According to HISS, a neutral P vacancy in VPO4F (space group C2/c) (28-atom cell) has a calculated largest energy gap near the Fermi level of 2.904 eV, a calculated HOMO-LUMO gap of 0.000 eV, a cell spin magnetic moment of 1 Bohr magnetons and a maximum local spin moment of 0.213 Bohr magnetons.
According to DD-r2SCANH, neutral antisite Al on the Ga sublattice (site 4 of 5) in orthorhombic AlGa5P2As4 (space group Pmm2, No. 25) (calculated in a cell of 24 atoms) has a calculated largest energy gap near the Fermi level of 2.059 eV and a calculated HOMO-LUMO gap of 2.059 eV.
According to hybrid DFT (HSE06), Sc incorporated on the Ga sublattice in rhombohedral lanthanum gallium oxide (space group R-3c, No. 167) (on 1 of 6 sublattice sites) has a calculated largest energy gap near the Fermi level of 5.706 eV and a calculated HOMO-LUMO gap of 5.706 eV. In the lab, undoped LaGaO3 (orthorhombic perovskite, Pnma) shows a band gap of 4.4 eV.
At the hybrid DFT (HSE06) level, half-Heusler RhZrSb (remark: doubtful: differences from other cells or methods may come from unequal k-meshes, smearings or other settings) shows a calculated largest energy gap near the Fermi level of 1.572 eV.
At the hybrid DFT (HSE06) level, AlAsO4 (space group Cmmm) shows a calculated largest energy gap near the Fermi level of 3.744 eV and a calculated HOMO-LUMO gap of 3.744 eV.
According to vdW-DF2, K2LiAlH6 (space group Fm-3m) has a calculated largest energy gap near the Fermi level of 2.899 eV and a calculated HOMO-LUMO gap of 2.899 eV.
According to rev-vdW-DF2, Te incorporated on the S sublattice in 1T-stannic sulfide (on 1 of 18 sublattice sites) has a calculated largest energy gap near the Fermi level of 0.896 eV and a calculated HOMO-LUMO gap of 0.896 eV. Experimentally, undoped SnS2 (CdI2 type, P-3m1) has a band gap of 2.21 eV (indirect, optical absorption).
According to DFT (r2SCAN), As incorporated on the Se sublattice (2-fold site) in a sheet of SbGaSe2Te (on 1 of 8 sublattice sites) (remark: doubtful: the cells may differ in a second way, such as a distortion that only some of them made, so their differences needn't come from the stated change) has a calculated largest energy gap near the Fermi level of 0.895 eV.
At the r2SCANh level, W incorporated on the Mo sublattice in tetragonal MoLa2O6 (space group I41/acd, No. 142) (on 1 of 4 sublattice sites) shows a calculated largest energy gap near the Fermi level of 3.897 eV and a calculated HOMO-LUMO gap of 3.897 eV. In the lab, MoLa2O6 (I41/acd) shows an optical gap of 3.65 eV (at an unstated temperature, by reflection spectroscopy, on a powder).
According to DFT (r2SCAN), Si incorporated on the In sublattice (site 3 of 3) in monoclinic Al4GaIn3As8 (space group Cm, No. 8) (on 1 of 6 sublattice sites) (remark: doubtful: the moment doesn't fit the electron count, so bands are partly filled on this k-mesh) has a calculated largest energy gap near the Fermi level of 0.754 eV and a calculated HOMO-LUMO gap of 0.000 eV.
According to r2SCAN0, Bi incorporated on the Sb sublattice in monoclinic SnCs2Sb2 (space group C2/c, No. 15) (on 1 of 12 sublattice sites) has a calculated largest energy gap near the Fermi level of 2.027 eV and a calculated HOMO-LUMO gap of 2.027 eV.
At the DFT (r2SCAN) level, a neutral O-site vacancy (site 8 of 12) in triclinic V5O12 (space group P1, No. 1) (calculated in a cell of 34 atoms) (remark: doubtful) shows a calculated largest energy gap near the Fermi level of 1.402 eV.
At the MVS level, wolframite-type gallium orthotantalate shows a calculated largest energy gap near the Fermi level of 4.410 eV and a calculated HOMO-LUMO gap of 4.410 eV. Measurements on it find a band gap of 4.61 eV (powder, diffuse reflectance).
According to DD-r2SCANH, N incorporated on the O sublattice (4-fold site) in rhombohedral Zr3La4O12 (space group R-3, No. 148) (on 1 of 24 sublattice sites) (remark: doubtful) has a calculated largest energy gap near the Fermi level of 2.980 eV.
At the hybrid DFT (HSE06) level, F incorporated on the O sublattice (site 6 of 12) in γ-cupric molybdate (on 1 of 24 sublattice sites) (remark: doubtful) shows a calculated largest energy gap near the Fermi level of 2.036 eV, a calculated HOMO-LUMO gap of 0.953 eV, a cell spin magnetic moment of 1 Bohr magnetons and a maximum local spin moment of 0.759 Bohr magnetons.
According to B3LYP, tetragonal Zn2CdMgSe4 (space group I-42m, No. 121) has a calculated largest energy gap near the Fermi level of 2.695 eV and a calculated HOMO-LUMO gap of 2.695 eV.
At the DFT (r2SCAN) level, orthorhombic AlGa2YN4 (space group Pmm2, No. 25) shows a calculated largest energy gap near the Fermi level of 2.016 eV and a calculated HOMO-LUMO gap of 2.016 eV.
At the DFT-PBEsol level, Cl substituting for O (site 4 of 5) in NaNb3O8 (space group Pmmn) (1 in 32) shows a calculated largest energy gap near the Fermi level of 2.489 eV and a calculated HOMO-LUMO gap of 0.000 eV.
At the HSE12s level, a neutral Li interstitial in cubic perovskite TlMnCl3 (space group Pm-3m) (30-atom cell) shows a calculated largest energy gap near the Fermi level of 4.164 eV, a calculated HOMO-LUMO gap of 0.382 eV, a cell spin magnetic moment of 1 Bohr magnetons and a maximum local spin moment of 4.612 Bohr magnetons.
At the HSE12 level, neutral antisite S on the Se sublattice in a sheet of Sn3S4Se2 (calculated in a cell of 36 atoms) shows a calculated largest energy gap near the Fermi level of 2.307 eV and a calculated HOMO-LUMO gap of 2.307 eV.
At the PBEsol+U level, β-CuCNS (space group P63mc, No. 186) shows a calculated largest energy gap near the Fermi level of 2.544 eV and a calculated HOMO-LUMO gap of 2.544 eV. Experiment gives it a band gap of 3.6 eV.
According to DFT (LDA), Sn substituting for Si (site 3 of 4) in GeSi3 (space group P-4m2) (1 in 24) has a calculated largest energy gap near the Fermi level of 0.351 eV and a calculated HOMO-LUMO gap of 0.351 eV.
According to hybrid DFT (HSE06), orthorhombic Al3In3P2As4 (space group C222, No. 21) has a calculated largest energy gap near the Fermi level of 1.918 eV and a calculated HOMO-LUMO gap of 1.918 eV.
According to hybrid DFT (HSE06), neutral antisite As on the S sublattice (next to 2 As and 1 In) in a sheet of InAsS3 (calculated in a cell of 20 atoms) has a calculated largest energy gap near the Fermi level of 1.556 eV and a calculated HOMO-LUMO gap of 0.000 eV.
At the DFT (LDA) level, a neutral Zn vacancy in MgZnS2 (space group P-4m2) (under +1.5% of biaxial strain in the (001) plane, 32-atom cell) (remark: doubtful: the moment doesn't fit the electron count, so bands are partly filled on this k-mesh) shows a calculated largest energy gap near the Fermi level of 2.523 eV and a calculated HOMO-LUMO gap of 0.000 eV.
At the HSEsol level, monoclinic Al8N7P (space group Cm, No. 8) shows a calculated largest energy gap near the Fermi level of 1.360 eV and a calculated HOMO-LUMO gap of 1.360 eV.
At the DD-r2SCANH level, trigonal Zn5CdSSe5 (space group P3m1, No. 156) shows a calculated largest energy gap near the Fermi level of 2.778 eV and a calculated HOMO-LUMO gap of 2.778 eV.
At the r2SCAN50+SOC level, rhombohedral Ir2K3O6 (space group R-3, No. 148) (remark: doubtful: the cells may be in different spin or electronic states, so their differences needn't come from the stated change) shows a calculated largest energy gap near the Fermi level of 1.860 eV and a calculated HOMO-LUMO gap of 1.860 eV.
At the r2SCAN+rVV10 level, Mn incorporated on the In sublattice in orthorhombic indium(II) sulfide (space group Pnnm, No. 58) (on 1 of 16 sublattice sites) (remark: doubtful: it relaxed to a cell whose proportions differ from the given one's by over 8%) shows a calculated largest energy gap near the Fermi level of 0.357 eV and a calculated HOMO-LUMO gap of 0.357 eV. Experimentally, undoped InS (β, orthorhombic, Pnnm) has a band gap of 2.07 eV (indirect).
According to MS-B86bl, Nb incorporated on the Mo sublattice in a sheet of molybdenum(IV) telluride (on 1 of 12 sublattice sites) has a calculated largest energy gap near the Fermi level of 1.019 eV and a calculated HOMO-LUMO gap of 0.000 eV.
At the r2SCAN+D3(BJ)-ATM level, Li incorporated on the Be sublattice (site 1 of 2) in monoclinic BeAs2 (space group C2/c, No. 15) (doped with 12.5% lithium) shows a calculated largest energy gap near the Fermi level of 0.322 eV and a calculated HOMO-LUMO gap of 0.000 eV.
At the GW (G0W0@r2SCAN) level, a neutral Si-site vacancy (site 1 of 2) in tetragonal GeSi5N8 (space group I-4, No. 82) (calculated in a cell of 28 atoms) shows a calculated largest energy gap near the Fermi level of 2.663 eV and a calculated HOMO-LUMO gap of 1.319 eV.